Computed values

Sr2Cu3Al (space group Cm); HSE; calculated band gap 0.00 eV
Rb2LiIrBr6 (space group P-3m1), +2.4% biaxial strain in the (11-20) plane, other dimensions held; RS-DDH; calculated band gap 4.38 eV
ZnScSe2 (space group R-3m), on the lattice of MgScSe2; HSE; calculated band gap 0.00 eV
NiPtPd8Bi2 (space group C2/m), at 4.5 GPa; HSE; calculated band gap 0.00 eV
H2Ba2SOI2 (space group Cm); r²SCAN; calculated band gap 3.76 eV
ZrIr2Zn (space group P4/mmm), -0.75% biaxial strain in the (110) plane; HSE12s; calculated band gap 0.00 eV
chalcopyrite CuInTe2, -0.5% biaxial strain in the (110) plane; HSE; calculated band gap 1.03 eV; vs measured: unstrained CuInTe2 (I-42d): band gap = 0.96 eV
LiAgGa2Te4 (space group I-4), +3.6% uniaxial strain along [110]; GGA-PBEsol; calculated band gap 0.97 eV
AuReO4 (space group I-4); GGA-PBEsol; calculated band gap 1.32 eV
Y2PdAg (space group P4/mmm); OFR2; calculated band gap 0.00 eV
ZrW2AlC2 (space group P6_3/mmc), on the lattice of ZrTa2AlC2; HSE; calculated band gap 0.00 eV
SrFe2S4 (space group I4/m), on the lattice of BaFe2S4; GW (G₀W₀@r2SCAN); calculated band gap 2.68 eV
Y2IrSi (space group Amm2), +2% uniaxial strain along [001]; HISS; calculated band gap 0.00 eV
LuAt3 (space group Cmcm); HSE06+D3(BJ); calculated band gap 2.66 eV
InGa6P5As2 (space group R3m); HSE; calculated band gap 1.23 eV
Pt3Ag (space group P-6m2); HSE; calculated band gap 0.00 eV
InAl2N3 (space group Cmc2_1); HISS; calculated band gap 4.33 eV
Na2CdSiSe2Te2 (space group C2); HSE; calculated band gap 1.91 eV
InSe (space group C2/m); HSE06+D3(BJ); calculated band gap 1.30 eV; vs measured: InSe (phase not stated): band gap = 1.32 eV (0 K)
AgCuHgSnTe4 (space group I-4), at 2 GPa; HSE; calculated band gap 0.41 eV
ZnCd3S2Te2 (space group Fmm2); mBJ; calculated band gap 1.69 eV
In2Ga2PAs3 (space group P3m1), +2.4% uniaxial strain along [0001]; CAM-B3LYP; calculated band gap 2.54 eV
Sn2WMoS8 (space group P3m1); HSE; calculated band gap 0.30 eV
HfZr2SiC4 (space group P3m1), -1.5% biaxial strain in the (11-20) plane; HSE; calculated band gap 1.35 eV
Cs2Ba2BiSb (space group P-4m2); PBE0; calculated band gap 1.78 eV
Si4C3Ge (space group Pmm2), +1% biaxial strain in the (001) plane; r²SCAN; calculated band gap 0.00 eV
SrCuH4 (space group I4/mcm); HSE; calculated band gap 0.00 eV
Ta2Si (space group I4/mcm), +3% biaxial strain in the (001) plane; HSE; calculated band gap 0.00 eV; vs measured: unstrained Ta2Si (I4/mcm): band gap = 0 eV (metallic, no gap)
Pb2CaS3 (space group P-3m1); DD-r2SCANH; calculated band gap 1.98 eV
Y2Ge2O7 (space group C2/m), -1% biaxial strain in the (001) plane; HSE; calculated band gap 6.01 eV
Sb2Te3 (space group Pnma); r2SCANh; calculated band gap 0.96 eV; vs measured: Sb2Te3 (R-3m): band gap = 0.28 eV
Mg2PbSiBi4 (space group I-4); HISS; calculated band gap 0.00 eV